Calculated properties

Compound, Symmetry, System, measured, Functional, Remark, Result
Sr2Bi2O2S3, C2/m, -, -, r²SCAN, -, lattice constant a 13.15 Å; lattice constant b 3.984 Å; lattice constant c 9.524 Å; density 5.808 g/cm³; mean distance to the nearest neighbour 2.407 Å; β of the conventional cell 124.2 °
Ta3NbO10, P1, under uniaxial strain of +1.5% in the [100] direction, -, r²SCAN, -, lattice constant a 4.950 Å; lattice constant b 5.517 Å; lattice constant c 6.857 Å; density 7.786 g/cm³; mean distance to the nearest neighbour 1.888 Å; shortest distance from O to its first shell of neighbours 1.808 Å
barite-type BaCrO4, -, -, "a = 9.117, b = 5.526, c = 7.335 Å (powder X-ray diffraction at ambient conditions, on the paper's own axes), density = 4.5 g/cm³ (orthorhombic, 298 K)", r²SCAN, -, lattice constant a 9.134 Å; lattice constant b 5.529 Å; lattice constant c 7.347 Å; density 4.535 g/cm³; mean distance to the nearest neighbour 1.833 Å
VCr2CoRh4, I4/mmm, at 1.5 GPa, -, PBEsol, doubtful, lattice constant a 5.270 Å; lattice constant c 7.185 Å; density 10.41 g/cm³; mean distance to the nearest neighbour 2.588 Å; shortest distance from Rh to its first shell of neighbours 2.588 Å; longest distance from Rh to its first shell of neighbours 2.635 Å
C6H11AuCl2S3, P212121, under uniaxial strain of +2% in the [001] direction, "C6H11AuCl2S3 (P212121): a = 8.44, b = 9.092, c = 14.985 Å (173 K, diffraction, on the paper's own axes)", HSE06+D3, -, lattice constant a 8.342 Å; lattice constant b 9.145 Å; lattice constant c 15.37 Å; density 2.534 g/cm³; mean distance to the nearest neighbour 1.336 Å; shortest distance from H to its first shell of neighbours 1.089 Å
Ti2TaFe, P4/mmm, -, -, r²SCAN, -, lattice constant a 2.971 Å; lattice constant c 6.872 Å; density 9.104 g/cm³; mean distance to the nearest neighbour 2.639 Å
W2Ru5Ni, Amm2, (001) plane strained biaxially by -2%, -, r²SCAN, -, lattice constant a 4.213 Å; lattice constant b 5.333 Å; lattice constant c 9.506 Å; density 14.49 g/cm³; mean distance to the nearest neighbour 2.610 Å; shortest distance from Ni to its first shell of neighbours 2.590 Å
Sr2OTe, P4/nmm, -, -, HSE06, -, lattice constant a 4.784 Å; lattice constant c 9.537 Å; density 4.852 g/cm³; mean distance to the nearest neighbour 2.657 Å; shortest distance from Sr to its first shell of neighbours 2.362 Å; longest distance from Sr to its first shell of neighbours 2.516 Å
C4MnNS5, C2/c, -, -, rVV10, -, lattice constant a 12.60 Å; lattice constant b 6.917 Å; lattice constant c 11.33 Å; density 1.899 g/cm³; mean distance to the nearest neighbour 1.566 Å; β of the conventional cell 100.8 °
hexagonal WC, P-6m2, under uniaxial strain of -1.5% in the [11-20] direction, "unstrained WC (P-6m2): a = 2.903, c = 2.837 Å, density = 15.7 g/cm³ (pore-free)", r²SCAN, -, lattice constant a 2.911 Å; lattice constant c 2.842 Å; density 15.75 g/cm³; mean distance to the nearest neighbour 2.191 Å; shortest distance from C to its first shell of neighbours 2.191 Å; longest distance from C to its first shell of neighbours 2.203 Å
Sc5Co, C2/m, -, -, r²SCAN, -, lattice constant a 11.09 Å; lattice constant b 3.277 Å; lattice constant c 7.690 Å; density 3.635 g/cm³; mean distance to the nearest neighbour 2.768 Å; β of the conventional cell 111.9 °
C12H4I4O2S4, P-1, -, "a = 7.1, b = 7.729, c = 9.751 Å (single crystal, 300 K, synchrotron single-crystal X-ray diffraction, on the paper's own axes)", r2SCAN+D3(BJ), -, lattice constant a 6.901 Å; lattice constant b 7.515 Å; lattice constant c 9.765 Å; density 3.092 g/cm³; mean distance to the nearest neighbour 1.426 Å
Hf3Mn2Ag, P4/mmm, at 5 GPa, -, r²SCAN, -, lattice constant a 3.127 Å; lattice constant c 10.04 Å; density 12.73 g/cm³; mean distance to the nearest neighbour 2.705 Å; shortest distance from Hf to its first shell of neighbours 2.630 Å; longest distance from Hf to its first shell of neighbours 3.127 Å
Sr3Ta2TiO9, P-3m1, under uniaxial strain of -2.4% in the [11-20] direction, -, r²SCAN, -, lattice constant a 5.641 Å; lattice constant c 6.984 Å; density 7.156 g/cm³; mean distance to the nearest neighbour 2.138 Å; shortest distance from Ti to its first shell of neighbours 1.978 Å; longest distance from Ti to its first shell of neighbours 2.005 Å
LaCoRhPt3, Imma, -, -, r²SCAN, not the ground state, lattice constant a 8.698 Å; lattice constant b 9.602 Å; lattice constant c 5.136 Å; density 13.72 g/cm³; mean distance to the nearest neighbour 2.696 Å
Cu5Au5Sn2, P2, at 2.5 GPa, -, r²SCAN, -, lattice constant a 5.378 Å; lattice constant b 4.679 Å; lattice constant c 7.441 Å; density 13.70 g/cm³; mean distance to the nearest neighbour 2.694 Å; shortest distance from Sn to its first shell of neighbours 2.694 Å
CuGaSi2O6, R3, at 5 GPa, -, HSE06, -, lattice constant a 4.718 Å; lattice constant c 13.52 Å; density 5.458 g/cm³; mean distance to the nearest neighbour 1.795 Å; shortest distance from Ga to its first shell of neighbours 1.926 Å; longest distance from Ga to its first shell of neighbours 2.110 Å
Pd7Sn3, C2/m, -, -, r²SCAN, -, lattice constant a 14.41 Å; lattice constant b 4.141 Å; lattice constant c 5.692 Å; density 11.07 g/cm³; mean distance to the nearest neighbour 2.705 Å; β of the conventional cell 103.6 °
SrCaPtCuAl4, C2, Amm2 ordered phase, -, r²SCAN, -, lattice constant a 4.177 Å; lattice constant b 11.03 Å; lattice constant c 7.236 Å; density 4.924 g/cm³; mean distance to the nearest neighbour 2.638 Å
Sc2Cu6Ge, C2/m, -1.5% uniaxial strain along [100], -, r²SCAN, -, lattice constant a 8.407 Å; lattice constant b 5.275 Å; lattice constant c 5.863 Å; density 7.035 g/cm³; mean distance to the nearest neighbour 2.441 Å; shortest distance from Sc to its first shell of neighbours 2.719 Å
Ba2RuFeO6, Fm-3m, under uniaxial strain of +1.5% in the [111] direction, -, r²SCAN, -, lattice constant a 8.056 Å; density 6.703 g/cm³; mean distance to the nearest neighbour 2.159 Å; shortest distance from Ba to its first shell of neighbours 2.831 Å; longest distance from Ba to its first shell of neighbours 2.868 Å; mean transverse strain -0.356 %
ScBiS3, R3c, -, -, HSE06, -, lattice constant a 6.827 Å; lattice constant c 17.82 Å; density 4.851 g/cm³; mean distance to the nearest neighbour 2.593 Å; shortest distance from Bi to its first shell of neighbours 2.739 Å; longest distance from Bi to its first shell of neighbours 2.880 Å
Mg2ZnAs2, Ibam, under uniaxial strain of +3% in the [001] direction, -, r²SCAN, -, lattice constant a 6.466 Å; lattice constant b 10.78 Å; lattice constant c 5.696 Å; density 4.414 g/cm³; mean distance to the nearest neighbour 2.584 Å; shortest distance from As to its first shell of neighbours 2.535 Å
InNbS3, P21/m, (100) plane strained biaxially by +0.5%, -, r2SCAN+D3(BJ), -, lattice constant a 7.710 Å; lattice constant b 3.369 Å; lattice constant c 8.147 Å; density 5.123 g/cm³; mean distance to the nearest neighbour 2.622 Å; shortest distance from Nb to its first shell of neighbours 2.532 Å
CaCo2Si2, I4/mmm, -, "a = 3.916, c = 9.918 Å (X-ray diffraction)", r²SCAN, -, lattice constant a 3.866 Å; lattice constant c 9.881 Å; density 4.816 g/cm³; mean distance to the nearest neighbour 2.406 Å
MgNi5, P-62m, -, -, PBEsol, -, lattice constant a 4.407 Å; lattice constant c 4.043 Å; density 7.760 g/cm³; mean distance to the nearest neighbour 2.452 Å
NdNiAl2, Cmcm, -, -, PBEsol, -, lattice constant a 4.072 Å; lattice constant b 10.36 Å; lattice constant c 6.911 Å; density 5.851 g/cm³; mean distance to the nearest neighbour 2.515 Å; shortest distance from Al to its first shell of neighbours 2.432 Å
SnIn2GeP4, Fmm2, (001) plane strained biaxially by +3%, -, r²SCAN, -, lattice constant a 8.200 Å; lattice constant b 9.675 Å; lattice constant c 9.821 Å; density 4.645 g/cm³; mean distance to the nearest neighbour 2.460 Å; shortest distance from Ge to its first shell of neighbours 2.367 Å
MoSeTe, Pm, -1.5% biaxial strain in the (001) plane, -, r2SCAN+D3(BJ), -, lattice constant a 5.984 Å; lattice constant b 3.340 Å; lattice constant c 13.81 Å; density 7.283 g/cm³; mean distance to the nearest neighbour 2.617 Å; shortest distance from Mo to its first shell of neighbours 2.514 Å
NaPdAu3C6N6, P312, -, -, r²SCAN, -, lattice constant a 6.332 Å; lattice constant c 8.197 Å; density 5.113 g/cm³; mean distance to the nearest neighbour 1.455 Å; shortest distance from Pd to its first shell of neighbours 2.187 Å; longest distance from Pd to its first shell of neighbours 2.187 Å
NbVS2Se2, P-3m1, no spin, -, rVV10, -, lattice constant a 3.395 Å; lattice constant c 12.13 Å; density 5.020 g/cm³; mean distance to the nearest neighbour 2.509 Å
BaSb3, P21/c, -, -, HSE06, -, lattice constant a 7.109 Å; lattice constant b 8.252 Å; lattice constant c 10.35 Å; density 5.665 g/cm³; mean distance to the nearest neighbour 3.012 Å; β of the conventional cell 104.0 °